DFT results

When CrTiN₂ [#194] is calculated with PBE, the formation energy from the elements is -0.91 eV per atom.
When a freestanding sheet of LaZrBr₂ (+1.2% biaxial strain in its plane) is calculated with PBE, the average nearest-neighbor distance ⟨dNN⟩ is 2.939 Å, the out-of-plane distance between the outermost atoms is 6.623 Å, the min. Br–1NN distance is 2.828 Å and the longest Br bond length in the first coordination shell is 3.051 Å.
We ran PBE on zincblende GaSb [#216] and found that its formation energy from the elements is -0.17 eV per atom. Experimentally, it has a formation enthalpy of -41.9 kJ/mol, or -0.217 eV per atom.
We ran PBEsol on Ag₅PS₄Cl₂ [#38] (+3.38% shear strain between [001] and [100]) and found that its calculated minimum direct band gap is 1.574 eV.
We ran PBE on Ta₂NbC₃ [#164] and found that its calculated energy gap is 0.00 eV.
We ran PET-OMat-S (machine-learned potential) on RuNi3Si8 [Cmmm] and found that its formation energy from the elements is -0.35 eV per atom.
When CsZnVF₆ [#74] is calculated with r2SCAN, the maximum atom-resolved spin moment is 1.860 Bohr magnetons.
We ran rVV10 on Pb₃Hf₂O₇ [#139] (at 1.5 GPa) and found that its calculated energy gap is 2.02 eV.
We ran PBE on ordered Ta₀.₅Nb₀.₅N [#174] (-1.6% biaxial strain in the (0001) plane) and found that its unit-cell parameter a is 5.152 Å, its length of lattice vector c is 5.882 Å, its calculated density is 11.12 g cm⁻³, its average nearest-neighbor distance ⟨dNN⟩ is 2.077 Å, its min. Ta–1NN distance is 2.153 Å and its longest Ta bond length in the first coordination shell is 2.161 Å.
When ZnSiO₃ [#12] is calculated with MACE-MPA-0 (machine-learned potential), the lowest q = 0 optical phonon frequency ν_opt (minus sign if imaginary) is 121.5 1/cm.
When Fe₂PtPd [#123] (spins ferromagnetic) is calculated with PBEsol, the density of electronic states g(E) within roughly 0.4 eV on either side of the Fermi level is 0.762 states/eV per atom, the spin polarisation near the Fermi level is -51.23 % and the maximum atom-resolved spin moment is 2.980 Bohr magnetons.
We ran PBE on IrPtGeSi [#6] (+1.5% biaxial strain in the (001) plane) and found that its mean atomic volume is 15.9 Å³/atom.
When Ga₂NP [#156] is calculated with rev-vdW-DF2, the density of electronic states g(E) within roughly 0.2 eV on either side of the Fermi level is 0.086 states/eV per atom.
When VSnO₄ [#65] (at 3 GPa) is calculated with AM05, the calculated energy gap is 0.00 eV.
We ran GFN1-xTB (tight binding) on ordered NbS₀.₇₅Se₁.₂₅ [#156] and found that its lowest q = 0 optical phonon frequency ν_opt (minus sign if imaginary) is -29.94 1/cm.
When fluorite-type NiSi₂ (at 8 GPa) is calculated with PBE, the unit-cell parameter a is 5.355 Å, the calculated density is 4.968 g cm⁻³, the average nearest-neighbor distance ⟨dNN⟩ is 2.319 Å, the min. Si–1NN distance is 2.319 Å, the longest Si bond length in the first coordination shell is 2.319 Å and the change in cell volume is -4.835 %. In experiments on NiSi2 (C1, Fm-3m) at ambient pressure, a = 5.4 Å and the density is 4.859 g/cm³ (X-ray).
We ran PBEsol on ScNbO4 [Cmmm] (on the lattice of GaNbO4) and found that its lowest q = 0 optical phonon frequency ν_opt (minus sign if imaginary) is -71.18 1/cm.
We ran PBE+D3(BJ) on 2H-WSe₂ (+2.4% biaxial strain in the (0001) plane, other dimensions held) and found that its calculated minimum direct band gap is 1.302 eV. In the lab, unstrained WSe2 (P63/mmc) shows a smallest direct gap of 1.69 eV (0 K, reflectance of the A exciton).
When BN [P-6m2] (+3% biaxial strain in the (0001) plane, other dimensions held) is calculated with LDA, the calculated energy gap is 4.01 eV. When unstrained BN (P-6m2) is measured, the optical gap is 6.04 eV (deep-UV cryogenic micro-photoluminescence of the exciton).
When K₄MoPtF₁₂ [#166] is calculated with r2SCAN, the maximum atom-resolved spin moment is 1.093 Bohr magnetons.
When Sb4Se3Te3 [C2/m] is calculated with LDA, the mean atomic volume is 29.0 Å³/atom.
When ordered W₀.₅Mo₀.₅SSe [#8] (-1.5% biaxial strain in the (100) plane) is calculated with r2SCAN+D3(BJ) (remark: doubtful), the me* is 0.58 m₀.
We ran PBE on Ba2ZrTiO6 [P4/mmm] (+1% biaxial strain in the (100) plane) and found that its mean atomic volume is 14.3 Å³/atom.
We ran r2SCAN+D3(BJ) on rock-salt SrS [Fm-3m] and found that its mean atomic volume is 27.2 Å³/atom. Experimentally, it has a volume of 27.14 Å³/atom (diffraction).
We ran LDA on TiO₂ [#152] and found that its calculated density is 2.293 g cm⁻³, its average nearest-neighbor distance ⟨dNN⟩ is 1.796 Å, its unit-cell parameter a is 5.668 Å, its length of lattice vector c is 6.235 Å and its mean distance between the titanium site and the 4 closest atoms is 1.796 Å. As measured, TiO2 (phase not stated) has a density of 4170 kg/m³, or 4.17 g/cm³ (rhombic form).
When a freestanding sheet of BiSbS₃ (on the lattice of BiSbSe3) is calculated with PBEsol, the lowest q = 0 optical phonon frequency ν_opt (minus sign if imaginary) is 43.88 1/cm.
We ran PBE on PtPdSi2 [Pmn21] (+0.8% uniaxial strain along [100]) and found that its density of electronic states g(E) within roughly 0.2 eV on either side of the Fermi level is 0.227 states/eV per atom.
We ran Tersoff (force field) on wurtzite BeO [#186] (+1.12% shear strain between [0001] and [11-20]) and found that its strain energy is 0.475 meV per atom and its shear stress σs is 1.830 GPa.
When V₇WCN₅ [#38] is calculated with SevenNet-l3i5 (machine-learned potential), the formation energy from the elements is -0.79 eV per atom.
We ran PBE+U on a freestanding sheet of FeGaO₂Br₂ (on the lattice of FeGaO2Cl2) (remark: doubtful) and found that its E_vac − E_VBM is 6.52 eV.
When Ti₃W₃Zn₄ [#38] is calculated with LAK, the density of electronic states g(E) within roughly 0.2 eV on either side of the Fermi level is 0.775 states/eV per atom.
When La2AgCuGe4 [P-4m2] is calculated with PBE, the formation energy from the elements is -0.38 eV per atom.